Simulation summary

With PET-MAD-S 1.6 (machine-learned potential), we obtain for Al1 O4 Ta1 [C2/m, #12] (-1.5% strain applied along the [010] axis) a volume of 11.7 Å³/atom. Experiment gives unstrained Al1 O4 Ta1 (C2/m) a volume of 11.73 Å³/atom (diffraction).